Computed values

Calculations on CsPt2Se3 (R-3m) with BLYP yield an average volume per atom of 31 A^3/atom.
With PET-OMat-S (machine-learned potential), we obtain for ordered Sc0.5Al0.5N (R-3m, no. 166) (under uniaxial strain of +1% in the [11-20] direction) an average volume per atom of 10 A^3/atom.
With PBE+D3(BJ), we obtain for potassium hexachloroniobate(V) (F-43m, no. 216) a θD from elastic constants of 151.3 K.
With DFT-PBE, we obtain for Hg2AsF (R3m, no. 160) (external pressure of 2 GPa) an average DOS within approximately ±0.2 eV of the Fermi level of 0.221 states/eV per atom.
With r²SCAN+D3(BJ), we obtain for Cu2SeI2 (Pmmm, no. 47) (lattice parameters set to Cu2SeBr2 values) a calculated band gap of 0.0 eV.
Calculations on SrMg2Al2 (Cm, no. 8) with DFT-PBE yield an average volume per atom of 26 A^3/atom.
Calculations on Sn3Si4Ge7 (R3m) with DFT-PBE yield a formation energy per atom of 0.1 eV atom⁻¹.
With DFT-PBE, we obtain for Ag8SnSe6 (Pmn2_1, no. 31) (+3.6% shear, axes [010] and [001]) a ΔE vs. the undeformed cell of 0.788 meV/atom and a shear stress component of 0.319 GPa.
With AM05, we obtain for cubic perovskite BaRuO3 (Pm-3m) (+2.25% shear strain between [110] and [001]) a net magnetization of 0.2 Bohr magnetons per atom. In experiments on unstrained BaRuO3 (3C cubic perovskite, Pm-3m), the saturation moment per atom is 0.16 μB.
With HSE06@PBE, we obtain for Mo4S6SeTe (Pm) (at 8 GPa) a calculated band gap of 0.6 eV.
Calculations on 4H-Cu (P63/mmc) with DFT-PBEsol yield an average DOS within approximately ±0.2 eV of the Fermi level of 0.311 states/eV per atom and a mean magnitude of the group velocity on the Fermi surface of 10.30 10⁵ m/s.
Calculations on ordered Ga0.625Al0.375N (Cm, no. 8) (-2.4% (001) biaxial strain) with DFT-PBE yield a calculated band gap of 2.7 eV.